r²SCAN run on indium monochloride (space group Cmcm) (remark: without LO-TO splitting) finished: highest phonon wavenumber at q = 0 (without LO–TO splitting) = 134 cm-1
r²SCAN+D4 run on C (space group Fd-3m), +1.2% uniaxial strain along [111] finished: mean atomic volume = 5.7 A^3/atom; vs expt.: unstrained C (Fd-3m): volume = 5.67 Å³/atom (283 K, diffraction)
HSE run on CdZn2HgSSe3 (space group Cm) finished: E_f = -0.70 eV atom⁻¹
HSE run on Ti2AlC (space group R-3m) finished: calculated band gap = 0.00 eV; vs expt.: Ti2AlC (MAX phase, P63/mmc): band gap = 0 eV (a metal, no gap)
PET-OMAD-S (machine-learned potential) run on SrLa2CSn (space group P4/mmm) finished: mean atomic volume = 27.9 A^3/atom
HSE run on platinous sulfide (space group P42/mmc), shear strain of +2.25% between the [110] and [001] directions finished: calculated band gap = 1.64 eV; vs expt.: PtS (tetragonal, B17, P42/mmc): band gap = 0.64 eV (polycrystal, thermal gap, p-type)
DD-r²SCANH run on FrBrCl (space group C2/m), at 4 GPa finished: calculated minimum vertical band gap = 4.029 eV
HSE run on manganese aluminum (space group Pm-3m), -1% isotropic strain within the (111) plane finished: calculated band gap = 0.00 eV
AM05 run on Co2Mo (space group Immm) finished: D(E) averaged from about 0.2 eV below to about 0.2 eV above EF = 1.314 states/eV per atom, Fermi velocity averaged over the Fermi surface = 2.748 10⁵ m/s, DOS spin polarization near EF = -31.49 %, maximum local spin moment = 0.509 μB
r²SCAN run on Zn2Cu4Y (space group I4/mmm) finished: mean atomic volume = 14.4 A^3/atom
r²SCAN run on HgZn2CdSeTe3 (space group Cm) finished: mean atomic volume = 30.2 A^3/atom
N12 run on Rh2Nb (space group P63/mmc) finished: D(E) averaged from about 0.2 eV below to about 0.2 eV above EF = 1.031 states/eV per atom
GGA-PBEsol run on ZnSiAs2 (space group Pna21) finished: mean atomic volume = 21.3 A^3/atom
DFT-LDA run on MoZrHfN2 (space group R3m) finished: D(E) averaged from about 0.2 eV below to about 0.2 eV above EF = 0.448 states/eV per atom
HSE run on Sc2TiGaC (space group P4/mmm) finished: calculated band gap = 0.00 eV
MACE-MPA-0 (machine-learned potential) run on AlN (space group F-43m), -1.5% uniaxial strain along [111] finished: mean atomic volume = 10.6 A^3/atom; vs expt.: unstrained AlN (P63mc): volume = 10.43 Å³/atom (diffraction)
r²SCAN run on CaLiBN2 (space group I-4m2) (remark: doubtful) finished: directionally averaged hole effective mass (harmonic mean) = 3.414 m_e
r²SCAN run on MgLiP (space group R-3m) finished: average κL at 300 K = 7.451 W/(m·K), lattice thermal conductivity perpendicular to the c axis at 300 K = 8.363 W/(m·K), c-axis phonon thermal conductivity κph at T = 300 K = 5.627 W/(m·K), mean κ_lat of the monoisotopic crystal at T = 300 K = 7.653 W/(m·K)
HSE run on Ga4InMgO8 (space group F-43m) (remark: without LO-TO splitting) finished: highest phonon wavenumber at q = 0 (without LO–TO splitting) = 653 cm-1
rev-vdW-DF2 run on germanium monophosphide (space group R-3m) finished: D(E) averaged from about 0.2 eV below to about 0.2 eV above EF = 0.079 states/eV per atom, relative energy E_rel (reference: P-3m1 structure) = 6.58 meV per atom
r²SCAN run on Zr3C2 (space group P-3m1) finished: D(E) averaged from about 0.2 eV below to about 0.2 eV above EF = 0.495 states/eV per atom
GGA-PBEsol run on Ga5In3Sb8 (space group R3m) finished: bulk modulus K = 47 GPa
SevenNet-0 (machine-learned potential) run on SnAu2MgCa (space group I-4m2) finished: Voigt–Reuss–Hill shear modulus = 10.35 GPa, Hill Young's modulus EH = 29.45 GPa, elastic constant C11 = 67.92 GPa, elastic constant C12 = 56.36 GPa, elastic constant C13 = 57.62 GPa, elastic constant C33 = 111.0 GPa
OFR2 run on CaCuO2 (space group P4/mmm) finished: E_f = -1.90 eV atom⁻¹